| formula | space group | case | experimental value | functional | remark | result |
|---|---|---|---|---|---|---|
| ZnHgSe2 | No. 33 | - | - | MACE-MPA-0 (machine-learned potential) | - | mean atomic volume 27.0 Å³/atom |
| ZnPtHf | No. 63 | (100) slab, 8.6 Å film | - | vdW-DF-cx | doubtful | density of states N(E) averaged over approximately EF ± 0.2 eV 0.634 states/eV per atom |
| NbFeO4 | No. 12 | - | NbFeO4 (phase not stated): band gap = 2.05 eV (indirect, photoelectrolysis quantum efficiency) | B3LYP | not the ground state | calculated largest spacing between adjacent energy levels near the Fermi level 2.842 eV; calculated energy gap between occupied and unoccupied states 2.842 eV; largest on-site spin moment 4.082 μ_B |
| Al2AuZr | No. 63 | (100) slab, 10.2 Å film | - | HSE06 | - | E_vac − EF 4.43 eV |
| Ga2Mo3VC2 | No. 156 | neutral carbon antisite on the gallium site (next to 6 Ga and 6 Mo), 32-atom cell, from the pure elements | - | r²SCAN+D3(BJ)+SOC | - | energy of formation 3.50 eV |
| Mg2ZrPt3 | P-3m1 | neutral Zr-on-Pt antisite (next to 4 Mg and 4 Zr), 36-atom cell, from the pure elements | - | HSE06 | doubtful: it includes the strain energy of another functional's geometry | energy of formation 3.13 eV |
| chalcopyrite InAgSe2 | - | - | volume = 27.27 Å³/atom (diffraction) | r2SCAN | - | mean atomic volume 28.1 Å³/atom |
| WV2 | - | film, in (10-10) orientation,, about 11 Å thick ({211} on the underlying cubic axes) | - | r2SCAN | - | calculated VBM–CBM gap 0.00 eV |
| BiIn2Ni3 | No. 187 | neutral nickel antisite on the bismuth site, 36-atom cell | - | HSE06 | - | density of states N(E) averaged over approximately EF ± 0.4 eV 0.393 states/eV per atom |
| MgPd3O6 | Cmmm | neutral Mg vacancy, 40-atom cell | - | r2SCAN | - | mean outward NN displacement Δr around the defect 0.109 angstrom; largest host-atom relaxation distance 0.148 angstrom |
| In2Ti4Hf2C | No. 139 | (101) slab, 4.9 Å film | - | vdW-DF3-opt2 | - | calculated VBM–CBM gap 0.00 eV |
| Sn6Ge7Si3 | Pm | - | - | r²SCAN0 | - | calculated energy gap between occupied and unoccupied states 0.154 eV |
| MgRa2F6 | No. 139 | - | - | SOGGA | - | calculated VBM–CBM gap 6.23 eV |
| Sc4Ni2ZnGa | R-3m | (10-10) surface, 5.3 Å film | - | r2SCAN | - | density of states N(E) averaged over approximately EF ± 0.2 eV 0.887 states/eV per atom |
| PtRhO2 | No. 166 | - | - | r²SCAN-L | - | density of states N(E) averaged over approximately EF ± 0.4 eV 0.150 states/eV per atom |
| PtSnVS6 | No. 8 | neutral sulfur-site vacancy (next to 2 Sn and 1 V), 27-atom cell, from the pure elements | - | r²SCAN+D3(BJ) | doubtful: it includes the strain energy of another functional's geometry | energy of formation 1.04 eV |
| NiAl2O4 | I41/amd | Ta substituting for Ni, 1 in 4 | - | r2SCAN | - | spin polarization near EF -18.67 %; total spin moment per cell 3 μ_B; largest on-site spin moment 1.387 μ_B |
| Ta2CoSe6 | No. 12 | - | - | LDA | doubtful: it includes the strain energy of another functional's geometry | formation energy per atom -0.57 eV/atom |
| Ru4Ti5MgZr2 | No. 107 | close pair | - | HSE06 | doubtful: it includes the strain energy of another functional's geometry | pair association energy (negative favors association) 0.397 eV |
| Au2CaSi2 | No. 139 | neutral gold-site vacancy, 25-atom cell | - | r²SCAN+SOC | - | density of states N(E) averaged over approximately EF ± 0.4 eV 0.302 states/eV per atom |
| Cu2ICl | P-4m2 | - | - | WC | - | frequency of the highest optical mode at Γ in the computed cell 216.3 cm-1 |
| Al2CoFe | No. 225 | (110) slab, 8.0 Å film | - | PBEsol | - | magnetic moment 0.35 μ_B/atom |
| HfGeO4 | No. 141 | (100) slab, 10.0 Å film | - | HSE12s | - | calculated VBM–CBM gap 5.47 eV |
| Ir3Mo | No. 194 | nickel incorporated on the iridium sublattice, 1 in 18 | - | HSE06 | doubtful: it includes the strain energy of another functional's geometry | substitution energy E_sub 0.83 eV |
| CuRb2Cs3Sb2 | No. 166 | - | - | r²SCAN+D3(BJ) | doubtful: it includes the strain energy of another functional's geometry | formation energy per atom -0.50 eV/atom |
| CaBe2Ge2-type Ni2CeAs2 | - | (100) slab, 6.3 Å film | - | HSE06 | doubtful: it includes the strain energy of another functional's geometry | E_surf 1.12 J/m² |
| rock-salt VN | Fm-3m | - | volume = 8.77 Å³/atom (diffraction) | SevenNet-l3i5 (machine-learned potential) | - | mean atomic volume 8.8 Å³/atom |
| RuNb3 | No. 223 | neutral niobium-site vacancy, 32-atom cell, Ru-rich | - | PBEsol | - | energy of formation 3.06 eV |
| SrMg5In6 | - | (010) film, about 7 Å thick ({110} on the underlying tetragonal axes) | - | HSE06 | - | calculated VBM–CBM gap 0.00 eV |
| RhIrTi2 | No. 63 | - | - | r2SCAN | - | formation energy per atom -0.90 eV/atom |
| ZrTaSi | P4/nmm | neutral Zr vacancy, 24-atom cell | - | r2SCAN | - | mean outward NN displacement Δr around the defect -0.006 angstrom; largest host-atom relaxation distance 0.031 angstrom |
| CrAgSrTe3 | No. 11 | (010) slab, 8.4 Å film | - | LDA+U | - | magnetic moment 0.50 μ_B/atom |